DFT results

When orthorhombic LiAs in P2₁2₁2₁ (at 3 gigapascals) is calculated with PBEsol, the lattice parameter a is 5.175 Å, the ρ is 4.106 g/cm^3, the average nearest-neighbor distance ⟨d_NN⟩ is 2.530 Å and the average distance from the Li site to its first coordination shell is 2.695 Å. Experiment gives LiAs (monoclinic, P21/c) at ambient pressure a density of 3.77 g/cm³ (X-ray).
We ran MACE-MPA-0 (machine-learned potential) on tetragonal ordered Zr₀.₄Ti₀.₆N in I4/mmm and found that its atomic volume is 10.8 Å³ per atom.
We ran PET-OMAD-S (machine-learned potential) on CaPd2Ge2 in I4/mmm (+1.5% biaxial strain in the (001) plane) and found that its atomic volume is 18.6 Å³ per atom.
We ran PET-OMat-S (machine-learned potential) on rhombohedral Sn₄Ir₃Fe in R3 (remark: not the ground state) and found that its bulk modulus is 154 GPa.
When trigonal Sn₃TiHfS₅Se₅ in P3m1 ((0001)-plane biaxial strain: -2.25%) is calculated with PBE+D3(BJ), the energy relative to the unstrained structure is 10.99 meV atom⁻¹ and the avg. in-plane stress (+ = tension) is -3.424 GPa.
We ran PBEsol on PbZrO3 in Amm2 (+1.6% biaxial strain in the (001) plane, other dimensions held) and found that its hole effective mass (harmonic mean over directions) is 0.614 m_e, its energy relative to the unstrained structure is 7.120 meV atom⁻¹ and its avg. in-plane stress (+ = tension) is 5.160 GPa.
We ran PBEsol on orthorhombic Zr₂FeRbO₆ in Amm2 (remark: not the ground state) and found that its ρ is 4.941 g/cm^3, its average nearest-neighbor distance ⟨d_NN⟩ is 2.072 Å, its lattice parameter a is 8.157 Å, its lattice parameter b is 5.708 Å, its unit-cell edge length c is 6.060 Å and its mean Rb-site bond distance (CN = 7) is 2.941 Å.
When monoclinic ordered Hf₀.₅Zr₀.₅O₂ in Pc is calculated with PBEsol, the enthalpy of formation is -3.61 eV atom⁻¹.
When trigonal Ni₂Co₄FeMn in P3m1 ((0001)-plane biaxial strain: +2%) is calculated with MEAM (force field), the energy relative to the unstrained structure is 9.066 meV atom⁻¹ and the avg. in-plane stress (+ = tension) is 6.158 GPa.
We ran GFN1-xTB (tight binding) on karrooite (Ti₂MgO₅) ((100)-plane biaxial strain: +1%) and found that its atomic volume is 10.1 Å³ per atom. In experiments on unstrained Ti2MgO5 (Cmcm), the volume is 11.37 Å³/atom (diffraction).
When chalcopyrite InCuSe₂ ((110)-plane biaxial strain: -0.5%) is calculated with PET-OMAD-S (machine-learned potential), the energy relative to the unstrained structure is 0.353 meV atom⁻¹ and the avg. in-plane stress (+ = tension) is -0.472 GPa.
When orthorhombic Ni₂CoSi₆ in Cmcm is calculated with LDA (remark: doubtful), the density of electronic states g(E) within roughly 0.4 eV on either side of the Fermi level is 0.152 states/eV per atom.
We ran MACE-MPA-0 (machine-learned potential) on rhombohedral SnMg₂SiO₆ in R3 and found that its bulk modulus is 155 GPa.
We ran PBEsol on luzonite-type Ga₀.₇₅In₀.₂₅As (remark: doubtful: the gap is so narrow that the bands may be crossed or inverted) and found that its calculated electronic band gap is 0.08 eV. Experimentally, Ga0.75In0.25As (alloy, F-43m) has a band gap of 1.18 eV (film, strained on GaAs, optical measurement).
We ran r2SCAN on rock-salt SnSb in Fm3̄m (remark: without LO-TO splitting) and found that its ω_max(Γ) is 70 cm⁻¹.
When rhombohedral Cu₂AgCo₂ in R3̄m ((0001)-plane biaxial strain: -1.2%) is calculated with PBE, the density of electronic states g(E) within roughly 0.2 eV on either side of the Fermi level is 0.549 states/eV per atom, the spin polarization near the Fermi level is -45.12 %, the maximum local spin moment is 1.675 μB, the energy relative to the unstrained structure is 3.791 meV atom⁻¹ and the avg. in-plane stress (+ = tension) is -3.954 GPa.